At the r2SCAN+rVV10 level, Sn2PtSe6 (space group C2/m) shows an atomic volume of 24.7 A^3/atom.
At the CAM-B3LYP level, CuAuAl2Se4 (space group I-4) shows an atomic volume of 23.3 A^3/atom.
At the HSE06 level, Ba2SrAu3O6 (space group C2/m) shows an atomic volume of 22.2 A^3/atom.
At the PBEsol level, α-Ga2O3 (space group R-3c) shows an atomic volume of 9.7 A^3/atom. Experimentally, Ga2O3 (C2/m) has a volume of 10.44 Å³/atom (273 K, diffraction).